- ScRu3B2 (P6/mmm): DFT-r2SCAN net spin moment 0.0 μ_B/atom
- Ti4NbN5 (C2/m): DFT-r2SCAN volume per atom 10 Å³ per atom
- NaBiSe2 (R-3m): DFT-HSE06 computed minimum direct band gap 1.83 eV
- K2Sn2O3 (I213), (100) surface: DFT-r2SCAN surface energy per unit area 0.5 J m⁻²
- CuPd3O4 (Pmna), temperature: 300: DFT-HSE06 HSE06-BTE ratio of four-phonon to total scattering for heat-conducting modes at room temperature 7.0 %, phonon mean-free-path at a normalised accumulated thermal conductivity of 0.5 at room temperature (Peierls–Boltzmann equation, HSE06) 209.1 nm, κL enhancement of the isotopically pure crystal over natural abundance at room temperature in HSE06 9.3 %
- Hf3NbB2BiS (P3m1): DFT-r2SCAN volume per atom 17 Å³ per atom
- NbV3O4(PO4)4 (I4): r²SCAN+U B0 46 GPa
- In2Ga2Te3 (R-3m): rev-vdW-DF2 net spin moment 0.0 μ_B/atom
- LiCu2 (Fd-3m): DFT-r2SCAN B0 85 GPa
- CdInGeAsSeCl2 (P-3m1): DFT-r2SCAN volume per atom 27 Å³ per atom
- Na5Nd4Ge4O16F (I-4): DFT-r2SCAN modulus of rigidity 40 GPa, E 104 GPa
- Rb4CaP (P-3m1): DFT-r2SCAN calculated density 1.73 g cm⁻³, signed distance to the hull of all other phases (positive above) 71 meV/atom, cohesive energy 1.82 eV/atom
- CoMnSe2 (I-42d), temperature: 300: Boltzmann equation in r²SCAN (remark: without scattering by spins) lattice thermal conductivity (κxx + κyy + κzz)/3 at room temperature (r2SCAN, BTE) 12.33 W/(m·K), lattice thermal conductivity along the least conductive direction at room temperature (BTE, r2SCAN) 12.11 W/(m·K), highest-to-lowest directional ratio of lattice thermal conductivity κl at room temperature obtained by solving the BTE with r2SCAN force constants 1.06
- ReOs2Al3Ge2 (P4/mmm): DFT-r2SCAN modulus of rigidity 149 GPa, E 364 GPa
- AgInTe2 (silver indium telluride) (I-42d): HSEsol volume per atom 33 Å³ per atom [experimental value: volume = 33.02 Å³/atom (diffraction)]
- post-perovskite CaPtO3: r²SCAN, at 300 K with vibrations r2SCAN volume at room temperature including vibrational effects 11.55 Å³ per atom [experimental value: volume = 11.40 Å³/atom (diffraction)]
- MgRu2Ir3 (P-6m2): DFT-r2SCAN enthalpy of formation -0.1 eV/atom
- Sb2Te3 (antimony telluride) (P-3m1), temperature: 300, bands: hse06, carriers: holes, doping: 19: AMSET without the carriers' screening of phonons (r²SCAN's bands fitted to HSE06's, with spin-orbit coupling) AMSET hole drift mobility at room temperature 735 cm² V⁻¹ s⁻¹, μh (AMSET, 300 K, second-best axis) 950 cm² V⁻¹ s⁻¹, ratio of POP to total scattering rate for holes in the pristine crystal at room temperature 96 %, 1/τ_POP (holes, pure crystal, 300 K) 18.0 per ps, μh (p = 10¹⁹ cm⁻³, 300 K, AMSET) 296 cm² V⁻¹ s⁻¹, σ (p = 10¹⁹ cm⁻³, 300 K, AMSET) 475 S/cm [experimental value: Sb2Te3 (tetradymite, R-3m): hole mobility = 360 cm²/(V s) (298 K)]
- (10-14) AlCr(BO3)2 surface (R-3): r²SCAN+U surface energy per unit area 1.1 J m⁻²
- Cu3RuO6 (R-3): DFT-r2SCAN modulus of rigidity 71 GPa, E 186 GPa
- GaAl3P4 (P3m1): DFT-HSE06 computed minimum direct band gap 2.74 eV, computed Eg^SOC 2.41 eV, calculated density 2.78 g cm⁻³, signed distance to the hull of all other phases (positive above) 7 meV/atom
- Ag2AuTaS4 (Pmn2_1): r²SCAN+rVV10 calculated density 6.86 g cm⁻³, signed distance to the hull of all other phases (positive above) 76 meV/atom, cohesive energy 4.30 eV/atom
- CuAu-I ordered InGaAs2 (P-4m2), temperature: 300: Boltzmann equation in r²SCAN+rVV10 direction-averaged lattice thermal conductivity κL at room temperature from dispersion-corrected r2SCAN 20.5 W/(m·K), lattice thermal conductivity along the least conductive direction at room temperature (BTE, r2SCAN) 18.69 W/(m·K), highest-to-lowest directional ratio of lattice thermal conductivity κl at room temperature obtained by solving the BTE with r2SCAN force constants 1.15, mean phonon Γ/ω at room temperature (r2SCAN BTE) 0.83 %, wave-like tunneling fraction of the lattice thermal conductivity at room temperature from the Boltzmann transport equation with r2SCAN 0.25 % [experimental value: In0.5Ga0.5As (alloy, F-43m): thermal conductivity = 0.05 W/(cm K) (polycrystal, lattice part, minimum of the alloy series)]
- Sr5V3O13 (P-3): DFT-r2SCAN computed band gap 2.5 eV